DFT results

At the PET-OMAD-S (machine-learned potential) level, Al$_{2}$InSbAs$_{2}$ [No. 44] shows a formation energy of -0.25 eV/atom. According to AM05, Fe$_{2}$CaTe$_{4}$ [No. 74] has a magnetization M of 0.00 μB/atom. Measurements on unstrained YLiCs2Cl6 (Fm-3m) find a volume of 28.82 Å³/atom (diffraction). At the PET-MAD-S 1.6 (machine-learned potential) level, elpasolite YLiCs$_{2}$Cl$_{6}$ [No. 225] (uniaxially strained by +2% along [110]) shows an atomic volume of 29.2 Å³/atom. At the RPBE level, Cd$_{2}$Co [No. 70] shows a formation energy of 0.19 eV/atom. At the DFT (PBEsol) level, Ga$_{2}$MgGeN$_{4}$ [No. 25] (ε$_{biax}$ = +2% in the (001) plane, all other strains zero) shows an average distance from each atom to its closest neighbor of 1.906 Å, a shortest N nearest-neighbour distance of 1.854 Å and a longest N–neighbour distance in the first coordination sphere of 2.136 Å. At the MACE-MPA-0+D3(BJ) (machine-learned potential) level, beta-GaS (-1% (0001) biaxial strain) shows an E$_{strain}$ of 2.067 meV atom⁻¹ and an average in-plane stress (tensile positive) of -1.552 GPa. According to optB88-vdW, K2TaNbO6 [P4mm] (+0.75% uniaxial strain along [100]) has a calculated direct band gap of 2.296 eV. At the MACE-MPA-0+D3(BJ) (machine-learned potential) level, Ba2ZrTiO6 [P4mm] shows a formation energy of -3.39 eV/atom.